{"compound": "alpha-Zn2V2O7", "method": "r2SCAN", "volume [Å³ per atom]": 13.2, "measured": "Zn2V2O7 (C2/m): volume = 12.71 Å³/atom (diffraction)"}
{"compound": "Ba4Zr3O10", "space_group": "I4/mmm", "method": "HSE06", "theoretical direct band gap [eV]": 4.89, "theoretical SOC-corrected band gap [eV]": 4.68}
{"compound": "Dy4Tl5", "space_group": "P63/mcm", "method": "r²SCAN+rVV10", "remark": "with spin-orbit coupling", "signed distance to the hull of all other phases (positive above) [meV/atom]": 31}
{"compound": "Pt3Si4", "space_group": "C2/m", "method": "r2SCAN", "formation energy [eV atom⁻¹]": -0.54}